We ran DFT-PBEsol on the neutral La_Mg defect (14-fold site) in tetragonal Mg3La4Ag (space group P4/mmm) (32-atom cell, from the pure elements) (remark: doubtful) and found that its defect formation enthalpy ΔH_f is 0.5 eV.

When the Ge_Sn defect in hexagonal Y6NiSn2 (space group P-62m) (1 in 6) is calculated with DFT (LDA), the density of states within about 0.4 eV of the Fermi energy is 1.355 states/eV per atom.

When Zr2CuAl5 (space group Pbam) is calculated with DFT (r2SCAN), the density of states within about 0.4 eV of the Fermi energy is 0.250 states/eV per atom.

When zircon-type lutetium orthovanadate (space group I4_1/amd) is calculated with WC, the heat of formation is -3.1 eV atom⁻¹.

When a sheet of Zr2Se3Te (space group Cm) (2 layers) is calculated with rVV10, the cleavage energy is 0.4 J/m^2.

When the neutral V_Ag defect in triclinic BaAg2ZnF8 (space group P-1) (36-atom cell, from the pure elements) is calculated with DFT (r2SCAN), the defect formation enthalpy ΔH_f is 2.0 eV.

When rutile-type ruthenium oxide (110) (12.6 Å film) is calculated with hybrid DFT (HSE06), the work function is 6.0 eV. Experimentally, RuO2 (P42/mnm) has a work function of 5 eV (approximate, electrode).

We ran HISS on rhombohedral V2CrGaO6 (space group R3) (remark: doubtful) and found that its calculated widest gap in the density of states around E_F is 3.986 eV.

When Te substituting for Sb in Ga4NP2Sb (space group Pmm2) (1 in 4) is calculated with DFT-PBEsol, the ΔE_sub is -0.3 eV.

We ran DFT (r2SCAN) on the (100) surface of LaRuSn3 (space group I4mm) (7.1 Å film) and found that its density of states within about 0.2 eV of the Fermi energy is 0.682 states/eV per atom.

We ran hybrid DFT (HSE06) on a neutral Ga vacancy in GaAl4P4As (space group I-4) (40-atom cell) and found that its calculated widest gap in the density of states around E_F is 1.177 eV, its calculated gap between the highest occupied and lowest unoccupied levels is 0.900 eV, its total spin magnetic moment of the cell is 3 μ_B and its highest spin magnetic moment among all atomic sites is 0.366 μ_B.

We ran MACE-MPA-0 (machine-learned potential) on HfTiNiSi3 (space group Amm2) and found that its atomic volume is 15 Å^3/atom.

We ran DFT (r2SCAN) on orthorhombic CrRu2 (100) (space group Pnma) (10.3 Å film) and found that its work function is 4.4 eV.

We ran optB86b-vdW on monoclinic Sn3Se4 (110) (space group C2/m) (3.8 Å film) and found that its ionization potential is 5.2 eV.

When orthorhombic BaCu2Si (space group Pmmn) is calculated with DFT (r2SCAN), the a-axis length is 4.190 angstrom, the lattice parameter b is 6.627 angstrom, the unit cell dimension c is 6.083 angstrom, the volumetric mass density is 5.752 g/cm³, the average distance from each atom to its closest neighbor is 2.613 angstrom and the min. internuclear distance is 2.426 angstrom.

We ran BEEF-vdW on the neutral Sn_i defect in triclinic SnZnO2 (space group P-1) (32-atom cell) (remark: doubtful) and found that its calculated widest gap in the density of states around E_F is 0.378 eV.

We ran DFT (r2SCAN) on monoclinic Sn3Ge3Si (space group Cm) and found that its heat of formation is 0.1 eV atom⁻¹.

We ran BLYP on tetragonal ordered Mg0.2Zn0.8Rh (110) (space group P4/mmm) (8.5 Å film) and found that its work function is 4.1 eV.

When the Ba_Ca defect in tetragonal CaNiAsN (space group P4/nmm) (1 in 8) is calculated with v2-sregTM, the density of states within about 0.4 eV of the Fermi energy is 0.391 states/eV per atom.

When Zn substituting for Co in La2CoAlO6 (space group R-3) (1 in 4) is calculated with PBEsol+U, the total spin magnetic moment of the cell is 11 μ_B and the highest spin magnetic moment among all atomic sites is 3.117 μ_B.

We ran HSE12s on tetragonal HfPd2Ag (110) (space group P4/mmm) (9.6 Å film) (remark: doubtful: it includes the strain energy of another functional's geometry) and found that its E_surf is 1.4 J/m^2.

We ran DFT (r2SCAN) on monoclinic TaNi6Cu5 (space group P2/m) and found that its density of states within about 0.4 eV of the Fermi energy is 0.613 states/eV per atom.

We ran hybrid DFT (HSE06) on cubic Nb3Rh (110) (space group Fm-3m) (9.0 Å film) (remark: doubtful: it includes the strain energy of another functional's geometry) and found that its E_surf is 2.5 J/m^2.

When the Pb_Sn defect in orthorhombic strontium orthostannate (Sr2SnO4) (space group Cmce) (1 in 4) is calculated with TASK (remark: doubtful: the cells may differ in a second way, such as a distortion that only some of them made, so their differences needn't come from the stated change), the calculated widest gap in the density of states around E_F is 3.656 eV and the calculated gap between the highest occupied and lowest unoccupied levels is 3.656 eV. In experiments on undoped Sr2SnO4 (Cmce), the optical gap is 4.6 eV (roughly, at an unstated temperature, by optical absorption).

When AlB2-type terbium diboride (11-20) (8.0 Å film) is calculated with DFT-PBEsol, the calculated VBM–CBM gap is 0.0 eV.

When the neutral Sn_As defect in rhombohedral LiSnAs (space group R-3m) (24-atom cell) is calculated with hybrid DFT (HSE06), the calculated gap between the highest occupied and lowest unoccupied levels is 0.000 eV.

We ran DFT (LDA) on the (11-20) surface of TaCrAlC (space group P-6m2) (7.4 Å film) and found that its density of states within about 0.2 eV of the Fermi energy is 0.713 states/eV per atom, its spin polarization near E_F is 12.52 % and its highest spin magnetic moment among all atomic sites is 2.819 μ_B.

We ran hybrid DFT (HSE06) on tetragonal ordered Cd0.2Zn0.8Te (space group I-4) and found that its calculated widest gap in the density of states around E_F is 2.043 eV and its calculated gap between the highest occupied and lowest unoccupied levels is 2.043 eV.

When the Hf_Ca defect in tetragonal ordered Sr0.75Ca0.25Zn (space group P4/mmm) (1 in 4) is calculated with BEEF-vdW, the density of states within about 0.4 eV of the Fermi energy is 0.708 states/eV per atom.

When tetragonal Y2O2BrI (space group P4mm) is calculated with r²SCAN+D3(BJ)-ATM, the atomic volume is 22 Å^3/atom.

When the neutral Cd_Ba defect in rhombohedral Ba2CdTeO6 (space group R-3) (30-atom cell, from the pure elements) is calculated with GAM (remark: doubtful: it includes the strain energy of another functional's geometry), the defect formation enthalpy ΔH_f is 4.0 eV.

When the (11-20) surface of Ba4N2HBr (space group R-3m) (8.0 Å film) is calculated with DFT (LDA) (remark: doubtful: it includes the strain energy of another functional's geometry), the E_surf is 0.6 J/m^2.